Crystal & Space group & Case & expt. & Theory & Remark & Result \\
\hline
tetragonal TiNbC2 & P4/mmm & - & - & PBEsol & - & formation energy -0.8 eV/atom \\
B1 KBr & - & - & formation enthalpy -392.17 kJ/mol, or -2.0323 eV/atom (298 K) & PET-OMat-S+D3(BJ) (machine-learned potential) & - & formation energy -2.0 eV/atom \\
monoclinic Ga3PAsSb & Cm & - & - & PET-OMat-S+D3(BJ) (machine-learned potential) & - & shear modulus (Hill average) 37.09 GPa; Young's modulus (Hill average) 93.10 GPa; Poisson's ratio (Hill average) 0.255; Vickers hardness (empirical estimate) 5.601 GPa; longitudinal speed of sound in a polycrystal 4.709 km/s; transverse speed of sound in a polycrystal 2.700 km/s \\
rhombohedral GaAlN2 & R3m & strained +6.75% in shear between [11-20] and [1-100] & - & SevenNet-0 (machine-learned potential) & - & energy relative to the unstrained cell 18.09 meV/atom; shear stress 7.691 GPa \\
cubic double perovskite Ba2MgWO6 & - & +1.6% equibiaxial strain in (001) & - & CHGNet 0.3.0 (machine-learned potential) & - & energy relative to the unstrained cell 2.922 meV/atom; mean in-plane stress, positive in tension 2.057 GPa \\
cubic Be2C & Fm-3m & -2.25% axial strain along [111] at fixed cross-section & - & WC & - & computed band gap 2.1 eV \\
InBAsSb & Pm & - & - & r2SCAN & - & density of states within about 0.2 eV of the Fermi level 0.289 states/eV per atom \\
trigonal Mg3Hg3S5Se & P3m1 & - & - & revPBE & doubtful: it includes the strain energy of another functional's geometry & formation energy -0.8 eV/atom \\
HfSeTe & - & 2D sheet, +1.2% equibiaxial in-plane strain & - & SevenNet-0 (machine-learned potential) & - & energy relative to the unstrained cell 1.706 meV/atom; mean in-plane stress, positive in tension 0.511 N/m \\
tetragonal FeCo2Cu & P4/mmm & - & - & PET-OMat-S (machine-learned potential) & - & volume 11 Å³/atom \\
hexagonal AlN & P6_3/mmc & +0.75% uniaxial deformation along [11-20] & AlN (F-43m): highest zone-centre phonon 646 cm⁻¹ (film, infrared spectroscopic ellipsometry) & PBEsol+D3 & without LO-TO splitting & highest zone-center phonon 794 cm-1 \\
tetragonal SrCr2As2 & I4/mmm & +2.4% uniaxial deformation along [001] & SrCr2As2 (I4/mmm): ordered moment 1.9 μB (for Cr, give or take 0.1, at 12 K, by neutron diffraction, on a polycrystal) & PBE & - & density of states within about 0.2 eV of the Fermi level 0.660 states/eV per atom; largest spin moment on one atom 2.453 μB; energy relative to the unstrained cell 1.834 meV/atom; uniaxial stress, positive in tension 1.299 GPa \\